Calculated properties

When BiPb2AsS6 [C2/m, #12] is calculated with r²SCAN+rVV10, the mean density of states in a window of roughly ±0.2 eV centred on EF is 0.481 states/eV per atom.
We ran GGA-PBE on lanthanum aluminum germanide [I41md, #109] and found that its formation energy from the elements is -0.72 eV atom⁻¹.
When WZ indium(III) arsenide ((0001) in-plane biaxial strain of -0.5%) is calculated with SevenNet-0 (machine-learned potential), the wavenumber of the lowest-lying optical phonon at the Brillouin zone centre (negative if imaginary) is 43.29 cm-1.
When CrLaGe3 [P63/mmc, #194] ((11-20) in-plane biaxial strain of -1.5%) is calculated with GGA-PBE, the net magnetic moment μ is 0.25 Bohr magnetons per atom. When unstrained CrLaGe3 (hexagonal, P63/mmc) is measured, the saturation moment per atom is 0.24 μB (magnetization).
When InBSb2 [R3m, #160] is calculated with GGA-PBEsol, the mean density of states in a window of roughly ±0.2 eV centred on EF is 0.216 states/eV per atom and the average electron speed at the Fermi level is 4.666 10⁵ m/s.
When ZnAg3 [Pm-3m, #221] (keeping the Hg3Zn lattice) is calculated with TPSS, the theoretical energy band gap is 0.00 eV.
When GeHfO4 [F-43m, #216] is calculated with r²SCAN (remark: doubtful), the directional harmonic mean hole mass ⟨1/mh*⟩⁻¹ is 2.721 m_0.
We ran MACE-MPA-0 (machine-learned potential) on SnTiSr2O6 [P4/mmm, #123] (ordered P4/mmm structure with 33% unlike-atom pairs) and found that its relative energy vs. Fm-3m ordering is 17.39 meV/atom.
We ran GGA-PBE on NbTaO5 [Cm, #8] (under +6.75% shear between [100] and [010]) and found that its energy difference ΔE with respect to the unstrained lattice is 4.769 meV/atom and its shearing stress is 1.585 GPa.
When RbCsClI [P4mm, #99] ((001) in-plane biaxial strain of -1.2%) is calculated with PBE0@PBE, the theoretical energy band gap is 5.93 eV.
When Ga3ScN4 [Pm-3m, #221] is calculated with SevenNet-0 (machine-learned potential), the mean atomic volume is 10.3 Å³ per atom.
When Mg2TeS [P4/mmm] is calculated with PBE0@PBE, the theoretical smallest direct gap is 2.650 eV.
We ran MACE-MPA-0 (machine-learned potential) on Co6NbTi [P-6m2, #187] and found that its G_VRH is 78.34 GPa, its Young's modulus (Voigt–Reuss–Hill average) is 208.4 GPa, its elastic tensor component C11 is 343.4 GPa, its elastic tensor component C12 is 164.0 GPa, its elastic tensor component C13 is 128.2 GPa and its elastic tensor component C33 is 321.4 GPa.
When L12 Pd3Ti is calculated with rSCAN, the mean atomic volume is 14.8 Å³ per atom. As measured, it has a volume of 13.94 Å³/atom (diffraction).
When TiSc3N4 [Pm-3m, #221] ((110) in-plane biaxial strain of -1.5%) is calculated with GGA-PBE, the ρ_calc is 4.624 g/cm³, the ⟨dNN⟩ is 2.188 Å, the shortest bond length from Sc to its first coordination sphere is 2.188 Å, the distance from Sc to its farthest first-shell neighbor is 2.213 Å and the strain along the (110) plane normal is 0.753 %.
When GaY4Sb [R-3m, #166] is calculated with optB88-vdW (remark: doubtful: it includes the strain energy of another functional's geometry), the formation energy from the elements is -0.50 eV atom⁻¹.
When LiSb2 [Cmcm, #63] ((100) in-plane biaxial strain of +0.75%) is calculated with GGA-PBEsol, the a is 4.020 Å, the lattice parameter b is 16.82 Å, the c-axis length is 4.205 Å, the ρ_calc is 5.851 g/cm³, the ⟨dNN⟩ is 2.971 Å and the shortest bond length from Li to its first coordination sphere is 2.913 Å.
We ran GGA-PBE on Mn2STe [Pm] (+1.5% uniaxial strain along [100]) and found that its maximum site-projected spin moment is 3.767 Bohr magnetons, its energy difference ΔE with respect to the unstrained lattice is 0.758 meV/atom and its uniaxial stress (+ tensile, − compressive) is 0.641 GPa.
When zinc blende cadmium(II) telluride [F-43m, #216] is calculated with r²SCAN, the ρ_calc is 5.700 g/cm³, the ⟨dNN⟩ is 2.832 Å, the a is 6.540 Å and the average distance from the Te site to its 4 nearest neighbors is 2.832 Å. In experiments on CdTe (F-43m), the density is 5.85 g/cm³ (cubic) and a = 6.481 Å (zincblende, 298 K).
We ran PET-MAD-S 1.6 (machine-learned potential) on a sheet of SnSSe (remark: without LO-TO splitting) and found that its highest phonon wavenumber at q = 0 (without LO–TO splitting) is 333 cm-1.
We ran SevenNet-0+D3(BJ) (machine-learned potential) on lead titanium oxide [Amm2, #38] and found that its formation energy from the elements is -2.40 eV atom⁻¹. Measurements on PbTiO3 (tetragonal, P4mm) find a formation enthalpy of -1145.2 kJ/mol (298 K).
When nickel monoxide [R-3m, #166] is calculated with GGA-PBEsol, the bulk modulus K is 224 GPa. Experiment gives it a bulk modulus of 203 GPa (powder, synchrotron x-ray diffraction to 8 GPa).
When Si2GeO6 [C222, #21] ((100) in-plane biaxial strain of +3%) is calculated with PBE0@PBE, the theoretical smallest direct gap is 6.795 eV.
We ran r²SCAN on HfSnSc2O6 [R-3, #148] (external pressure of 3 GPa) and found that its a is 5.620 Å, its c-axis length is 15.04 Å, its ρ_calc is 5.849 g/cm³, its ⟨dNN⟩ is 2.073 Å and its average distance from the Sn site to its 6 nearest neighbors is 2.467 Å.